Computed values

As measured, P4S3 (Pnma) has a = 10.456, b = 9.548, c = 13.625 Å (diffraction, on the paper's own axes). With r2SCANh, we obtain for alpha-P4S3 in Pnma, No. 62 an a of 10.718 Å, a unit cell dimension b of 9.837 Å and a length of lattice vector c of 14.390 Å.
Calculations on K2Si2O5 in Cc, No. 9 with BLYP (remark: it relaxed far from the starting structure) yield an a of 17.048 Å, a unit cell dimension b of 11.505 Å, a length of lattice vector c of 10.217 Å and a lattice parameter β of 116.92 deg.
When Ba5Ta4O15 (P-3m1) is measured, a = 5.789, c = 11.82 Å (298 K, powder X-ray diffraction). With BLYP, we obtain for Ba5Ta4O15 in P-3m1 an a of 5.907 Å and a length of lattice vector c of 12.118 Å.
Experimentally, ErFeO3 (Pnma) has a = 5.252, b = 5.576, c = 7.579 Å (orthorhombic distorted perovskite, Pbnm setting, diffraction, on the paper's own axes). Calculations on ErFeO3 orthoferrite with LDA yield an a of 5.429 Å, a unit cell dimension b of 7.163 Å and a length of lattice vector c of 4.939 Å.
With PBE0, we obtain for ScSI in Pmmn an a of 3.914 Å, a unit cell dimension b of 5.075 Å and a length of lattice vector c of 9.949 Å.
Measurements on Ba3MgSb2O9 (P63/mmc) find a = 5.844, c = 14.409 Å (diffraction). Calculations on Ba3MgSb2O9 in P6_3/mmc, No. 194 with r2SCAN+D3 yield an a of 5.834 Å and a length of lattice vector c of 14.404 Å.
Measurements on CsGeI3 (R3m) find a = 8.358, c = 10.61 Å (293 K, diffraction). Calculations on CsGeI3 in R3m, No. 160 with HSEsol yield an a of 8.279 Å and a length of lattice vector c of 10.496 Å.
As measured, Pd3P2S8 (P-3m1) has a = 6.836, c = 7.239 Å (diffraction). Calculations on Pd3P2S8 in P-3m1 with PBE+D3 yield an a of 6.805 Å and a length of lattice vector c of 7.261 Å.
As measured, LiN3 (C2/m) has a = 5.627, b = 3.319, c = 4.979 Å (on the paper's own axes). Calculations on LiN3 in C2/m with rVV10 yield an a of 5.531 Å, a unit cell dimension b of 3.292 Å, a length of lattice vector c of 4.865 Å and a lattice parameter β of 104.95 deg.
Experimentally, AgTe (Pnma) has a = 20.1, b = 8.882, c = 4.614 Å (diffraction, on the paper's own axes). With HSEsol, we obtain for empressite (AgTe) an a of 19.842 Å, a unit cell dimension b of 8.839 Å and a length of lattice vector c of 4.640 Å.
Calculations on BaV2O6·H2O in P2_12_12_1, No. 19 with GGA-PBEsol yield an a of 7.334 Å, a unit cell dimension b of 8.940 Å and a length of lattice vector c of 9.869 Å.
In the lab, SiP2 (Pa-3) shows a = 5.707 Å (298 K, diffraction). With MS2, we obtain for pyrite-type SiP2 in Pa-3, No. 205 an a of 5.673 Å.
In the lab, Sb2O3 (Fd-3m) shows a = 11.152 Å (senarmontite, single crystal, X-ray diffraction). With LDA, we obtain for cubic Sb2O3 an a of 10.839 Å.
When GdPt2 (Fd-3m) is measured, a = 7.635 Å (MgCu2 type, X-ray diffraction). With BEEF-vdW, we obtain for cubic Laves phase GdPt2 an a of 7.781 Å.
Experiment gives SrAuSi3 (I4mm) a = 4.409, c = 9.947 Å. Calculations on SrAuSi3 (strontium gold silicide) in I4mm, No. 107 with GGA-PBE yield an a of 4.457 Å and a length of lattice vector c of 9.943 Å.
In experiments on Ta (Im-3m), a = 3.3 Å (cubic). Calculations on Ta in Im-3m with BEEF-vdW yield an a of 3.323 Å.
With GGA-PBE, we obtain for RbBa2P5O15 in Pc, No. 7 an a of 8.850 Å, a unit cell dimension b of 7.457 Å, a length of lattice vector c of 14.157 Å and a lattice parameter β of 128.61 deg.
As measured, AgTaO3 (R3c) has a = 5.528, c = 13.716 Å (trigonal). With r2SCAN0, we obtain for rhombohedral AgTaO3 in R3c, No. 161 an a of 5.506 Å and a length of lattice vector c of 13.679 Å.
When Os (P63/mmc) is measured, a = 2.72 Å (hcp, 298 K). With revPBE+D3, we obtain for hcp Os an a of 2.728 Å and a length of lattice vector c of 4.312 Å.
As measured, KCl (Fm-3m) has a = 6.28 Å (298 K, x-ray diffraction). Calculations on KCl (potassium chloride) with r2SCAN+D4 yield an a of 6.269 Å.
In the lab, CeOs4P12 (Im-3) shows a = 8.063 Å (filled skutterudite, LaFe4P12 type). With rVV10, we obtain for CeOs4P12 in Im-3 an a of 8.204 Å.
Calculations on Ir2S3 in Pbcn with rev-vdW-DF2 yield an a of 8.502 Å, a unit cell dimension b of 6.043 Å and a length of lattice vector c of 6.176 Å.
Experimentally, ErAu2 (I4/mmm) has a = 3.665, c = 8.932 Å (CaC2 type). With GGA-PBE, we obtain for ErAu2 intermetallic in I4/mmm, No. 139 an a of 3.716 Å and a length of lattice vector c of 9.012 Å.
When BaSO4 (Pnma) is measured, a = 8.872, b = 5.452, c = 7.149 Å (powder XRD at ambient conditions, on the paper's own axes). Calculations on barite (BaSO4) with HSE06+D3 yield an a of 8.810 Å, a unit cell dimension b of 5.424 Å and a length of lattice vector c of 7.108 Å.